Calculated properties

Mg3V2O8 [R-3m], H substituting for O (3-fold site), 1 in 32 / LDA (remark: doubtful: it includes the strain energy of another functional's geometry) / substitution energy 4.88 eV
BaAg3Sb2(100) [C2/m], 7.9 Å thick film / SCAN+rVV10 / density of states within about 0.2 eV of the Fermi level 0.207 states/eV per atom
FeRh4AuGa2 [P4/mmm] / r²SCAN / density of states within about 0.4 eV of the Fermi level 0.614 states/eV per atom / spin polarisation near the Fermi level -12.54 % / largest spin moment on one atom 3.336 μB
TaMoSSe3 [P3m1], neutral Ta vacancy (next to 3 S and 3 Se), 48-atom cell / optB88-vdW / density of states within about 0.4 eV of the Fermi level 0.298 states/eV per atom
ordered BaSe0.4S0.4Te0.2 [Immm] / r²SCAN / volume 36.7 Å³ per atom
VRu3 [P63/mmc], (10-10) surface, 4.7 Å film / r²SCAN+SOC / density of states within about 0.2 eV of the Fermi level 1.396 states/eV per atom
Ta8Ag [I4/mmm] / GGA-PBEsol / volume 17.6 Å³ per atom
vacancy-ordered double perovskite Cs2TeCl6 / LC-ωPBE / theoretical band gap 8.09 eV [expt.: optical gap 2.51 eV (powder, optical absorption edge)]